Simulation summary

At the HSE06 hybrid DFT level, double perovskite Sr2CoNbO6 [Fm-3m] shows a theoretical minimum direct band gap of 3.693 eV.
According to HSE06 hybrid DFT, CsCdInP2 [C2/m] has a theoretical minimum direct band gap of 1.278 eV.
According to HSE06+D3(BJ), AlSnTe3 [P-31m] (using the AlGeTe3 cell parameters) has a theoretical minimum direct band gap of 1.077 eV.
At the HSE06 hybrid DFT level, Pb2Lu2O5 [P4/mmm] (on the lattice of Ba2Lu2O5) shows a theoretical minimum direct band gap of 1.415 eV, a m_h* (harmonic average over directions) of 0.772 m_e, an elastic stiffness constant C11 of 77.92 GPa, an elastic stiffness constant C12 of 174.5 GPa, an elastic stiffness constant C13 of 49.41 GPa and an elastic stiffness constant C33 of 116.9 GPa.
As measured, BaSi2 (Pnma) has a smallest direct gap of 1.39 eV (film, 500 nm, 295 K, direct absorption edge from photocurrent spectrum). At the r2SCAN meta-GGA level, SrSi2-type barium disilicide (at p = 3 GPa) shows a theoretical minimum direct band gap of 0.155 eV.
At the r2SCAN meta-GGA level, Pb2MgSTeSe [Cm] shows a theoretical minimum direct band gap of 0.813 eV.
At the mBEEF level, SbNS2Cl6 [Immm] (at p = 2 GPa) shows a theoretical minimum direct band gap of 1.951 eV.
At the GW (G0W0@r2SCAN) level, ZnCdSeTe [P3m1] shows a theoretical minimum direct band gap of 1.837 eV.
In experiments on unstrained Ga0.25Al0.75As (alloy, F-43m), the smallest direct gap is 2.42 eV (300 K, Schottky barrier photoresponse). At the PBEsol+D3(BJ) level, GaAl3As4 [R3m] (-3% biaxial strain in the (0001) plane) shows a theoretical minimum direct band gap of 1.347 eV.
According to LDA (VWN), KNbO3 [P4mm] (+3.6% shear strain between [110] and [001]) has a theoretical minimum direct band gap of 2.939 eV.
At the r2SCAN+D3(BJ) level, C18H10Cl2O2Se2 [P-1] (at p = 4 GPa) shows a theoretical minimum direct band gap of 1.083 eV.
In the lab, Be3N2 (Ia-3) shows a band gap of 3.8 eV (film, ellipsometry). According to rSCAN, beta-beryllium nitride has a theoretical minimum direct band gap of 5.470 eV.
At the HSE06 hybrid DFT level, InScAl2N4 [P3m1] shows a theoretical minimum direct band gap of 2.703 eV.
According to HSE06 hybrid DFT, BiTlF6 [Fm-3m] (uniaxially strained by -2.4% along [001]) has a theoretical minimum direct band gap of 4.361 eV, a m_h* (harmonic average over directions) of 0.653 m_e, an energy relative to the unstrained structure of 8.142 meV/atom and a σ (uniaxial, tension positive) of -4.886 GPa.
According to HSE06+D3(BJ), Sn4SeS5Te2 [P1] has a theoretical minimum direct band gap of 0.543 eV.
At the PBEsol+D3 level, SnI3F [Pnma] (at 4.5 GPa) shows a theoretical minimum direct band gap of 0.164 eV.
At the DFT (PBEsol) level, Mg2P2O7 [P21/c] shows a theoretical minimum direct band gap of 5.588 eV.
According to revPBE0, MgCd3Zn6S10 [Pm] has a theoretical minimum direct band gap of 3.477 eV.
At the DFT (PBEsol) level, Mg2Pb5S5Se2 [Cm] (using the Mg2Cd5S5Se2 cell parameters) shows a theoretical minimum direct band gap of 1.097 eV.
According to HSE06 hybrid DFT, In6AsP5 [P31m] has a theoretical minimum direct band gap of 1.278 eV.
According to DD-r2SCANH, RbGaAsH [P63mc] (using the RbAlAsH cell parameters) has a theoretical minimum direct band gap of 1.938 eV.
At the BEEF-vdW level, Y2CI2 [P-3m1] shows a theoretical minimum direct band gap of 0.954 eV.
At the HSE06 hybrid DFT level, LiAgSO4 [I-4] shows a theoretical minimum direct band gap of 5.172 eV.
At the HSE06+D3(BJ) level, C5H3Cl2HgI2P [C2/c] shows a theoretical minimum direct band gap of 3.146 eV.